Sc3Y2GaN6 (P-6m2) was studied in HISS, where its calculated VBM–CBM gap equals 2.83 eV. Within hybrid DFT (HSE06), SrGeV2O8 (C2/m) is found to have a calculated VBM–CBM gap of 4.61 eV. Zr$_{2}$Cu$_{2}$Ag$_{2}$InAl (P$\bar{4}$m2) was studied in optB88-vdW, where its calculated VBM–CBM gap equals 0.00 eV. Within HSE12+SOC, TiZrGe (I4/mmm) (on the lattice of TiVGe) is found to have a calculated VBM–CBM gap of 0.00 eV. Within HSEsol, ordered Hf$_{5}$Zn$_{0.5}$Cd$_{0.5}$ (I4/mmm) is found to have a calculated VBM–CBM gap of 0.00 eV. PtNi5 (P-6m2) (-1.5% biaxial strain in the (0001) plane) was studied in HSEsol, where its calculated VBM–CBM gap equals 0.00 eV. Within DFT-LDA, strontium pernitride (I4/mmm) is found to have a calculated VBM–CBM gap of 0.00 eV. TaW$_{3}$Rh$_{2}$ (Cmmm) was studied in MGGAC, where its calculated VBM–CBM gap equals 0.00 eV. Within HSE06+D3(BJ), KZnCl$_{3}$ (Cmc2$_{1}$) is found to have a calculated VBM–CBM gap of 5.43 eV. silver aluminum diselenide (P3m1) (+1.5% uniaxial strain along [1-100], other dimensions held) was studied in DD-RSH-CAM, where its calculated VBM–CBM gap equals 1.88 eV. In the lab, unstrained AgAlSe2 (I-42d) shows a band gap of 2.7 eV (powder, diffuse reflectance). CuGe$_{2}$As$_{3}$ (Cc) was studied in HISS, where its calculated VBM–CBM gap equals 0.48 eV. YMgNS (R$\bar{3}$m) was studied in DFT-LDA, where its calculated VBM–CBM gap equals 1.75 eV. MgCdSi2P4 (I-4) (+1.2% biaxial strain in the (001) plane) was studied in hybrid DFT (HSE06), where its calculated VBM–CBM gap equals 2.00 eV. Within mTASK, LuHfNO$_{2}$ (I2$_{1}$2$_{1}$2$_{1}$) is found to have a calculated VBM–CBM gap of 3.78 eV. Within hybrid DFT (HSE06), TlHGeF6 (P1) is found to have a calculated VBM–CBM gap of 6.26 eV. Within DFT (PBEsol), ordered Al$_{0.75}$In$_{0.25}$Se (Pm$\bar{3}$m) (+0.8% uniaxial strain along [110]) is found to have a calculated VBM–CBM gap of 0.00 eV.